Calculated properties

- GeTe (space group Pnma): r2SCAN+D4 cell volume per atom 28.7 Å^3/atom; vs expt.: GeTe (Fm-3m): volume 27.27 Å³/atom (diffraction)
- In1 Ni2 Ti2 (space group P4/mbm): r²SCAN cell volume per atom 14.7 Å^3/atom